DFT results

Formula  Space group  System  Method  Remark  Result  experiment
(001)-oriented tetragonal rutile SnO2 surface  -  6.4 Å film  PET-OMAD-S (machine-learned potential)  -  surface energy γ 1.83 J m⁻²  -
MnNiAl2  P4/mmm  (110) surface, 7.9 Å film  LDA  -  density of states N(E) averaged over approximately EF ± 0.2 eV 0.591 states/eV per atom; DOS spin polarization near EF -26.20 %; maximum atom-resolved spin moment 2.804 μB  -
(100)-oriented PtAl2 surface  I4/mcm  12.2 Å film  r2SCAN  -  workfunction 4.09 eV  -
(11-20)-oriented Co3Ge2 surface  P-6m2  3.9 Å film  PBE  -  magnetic moment 0.60 μ_B/atom  -
Sr3AlN3  P63/m  -  B3LYP  -  calculated bandgap 1.93 eV  -
MnBiSbTe4  R3m  two-dimensional structure, 2 layers  r2SCAN  -  magnetic moment 0.71 μ_B/atom  -
(0001)-oriented Li2MnO2 surface  P-3m1  20.9 Å film  PBEsol  -  maximum atom-resolved spin moment 4.419 μB  -
GaAl2As3  P3m1  -  r2SCAN  -  lattice parameter a 4.012 Å; unit-cell parameter c 9.824 Å  -
Ca6AsNSb2  Fm-3m  -  PBEsol  -  crystal density 3.588 g/cm3; avg. NN distance rNN 2.660 Å; lattice parameter a 10.20 Å; mean separation ⟨d⟩ between nitrogen and its 6 closest neighbors 2.380 Å; mean separation ⟨d⟩ between arsenic and its 6 closest neighbors 2.719 Å  -
(11-20)-oriented InGaNAs surface  R3m  5.6 Å film  PBE  -  ionization energy 4.70 eV  -
HfZr4N5  C2/m  O substituting for N (site 1 of 3), 1 in 15  r²SCAN+rVV10  doubtful: it includes the strain energy of another functional's geometry  substitution energy -1.44 eV  -
brizziite (NaSbO3)  -  -  PBEsol  -  average volume per atom 13.2 Å3/atom  volume 12.92 Å³/atom (diffraction)
(010)-oriented ordered Ta0.5Nb0.5Al3 surface  C2/m  7.7 Å film  r2SCAN  doubtful: it includes the strain energy of another functional's geometry  surface energy γ 2.19 J m⁻²  -
Cu3AgIn3Sn  Pmm2  -  PBEsol  -  density of states N(E) averaged over approximately EF ± 0.4 eV 0.330 states/eV per atom  -
Sn3PbF8  Pm-3m  -  PBEsol  -  polycrystalline shear wave velocity 1.942 km s⁻¹; θD^el 256.4 K  -
zinc-blende CuCl  F-43m  (110) surface, 5.6 Å film  r2SCAN  -  E_vac − E_CBM 3.72 eV  -
cubic Mn3Ga  Fm-3m  -  PBEsol  not the ground state  magnetic moment 0.73 μ_B/atom  Mn3Ga (cubic D0_3, Fm-3m): saturation moment per atom 0.133 μB (film, 300 K, on V-buffered MgO, possible atomic disorder)
HfZr3Nb2C3N3  Pm  -  PBEsol  -  density of states N(E) averaged over approximately EF ± 0.4 eV 0.281 states/eV per atom; mixing enthalpy with respect to Pm Hf4Nb2C3N3 and Pm Zr4Nb2C3N3 0.759 meV/atom  -
B27 TiSi  -  Hf_Ti center, 25% Hf  LDA  -  density of states N(E) averaged over approximately EF ± 0.4 eV 0.385 states/eV per atom  -
TaMo2CrN4  P-6m2  V_Cr^{0} center, 32-atom cell  PBEsol  -  mean outward displacement of first-shell atoms from the defect site 0.056 Å; maximum atomic displacement in the host lattice 0.156 Å  -
Si3CGe2  I-4m2  P_C center, 1 in 5  PBEsol  doubtful: it includes the strain energy of another functional's geometry  substitution energy -2.24 eV  -
Y3SiN4Br  P-43m  Hf_Y center, 1 in 12  PBE  -  maximum atom-resolved spin moment 0.160 μB  -
VWN2  Pmm2  -  PET-MAD-S 1.6 (machine-learned potential)  -  bulk modulus 317 GPa  -
ordered Sc0.8In0.2N  C2/m  -  PET-MAD-S 1.6 (machine-learned potential)  -  bulk modulus 189 GPa  -
diaspore (HAlO2)  Pnma  (010) surface, 5.7 Å film  PBEsol  -  distance between the top and bottom atomic planes of the slab 4.879 Å; shortest nearest-neighbor distance 1.021 Å  -
VReSi4  -  (100) film, about 8 Å thick ({001} on the underlying tetragonal axes), with Ge for the outermost Si  PBE  -  workfunction 4.42 eV  -
(111)-oriented L12 TiZn3 surface  Pm-3m  8.9 Å film  RPBE  -  workfunction 3.22 eV  -
kesterite-type Cu2ZnSnS4  -  Cd_Cu center (site 1 of 2), under +2% of biaxial strain in the (001) plane, 1 in 8  r2SCAN  -  calculated largest gap near EF 0.284 eV; calculated energy separation between the highest filled and lowest empty states 0.000 eV  -
(110)-oriented TiCo2Be surface  Fm-3m  7.9 Å film  PBE  -  surface energy γ 2.51 J m⁻²  -
YNbO4  P2/c  V_Y^{0} center, 24-atom cell  r2SCAN  -  total magnetization of the cell 3 μB; maximum atom-resolved spin moment 0.465 μB  -
GaAlS3  Cm  -  PBEsol  -  average volume per atom 18.9 Å3/atom  -
BePdF6  R-3  (11-20) surface, 7.2 Å film  LDA  doubtful: it includes the strain energy of another functional's geometry  surface energy γ 0.75 J m⁻²  -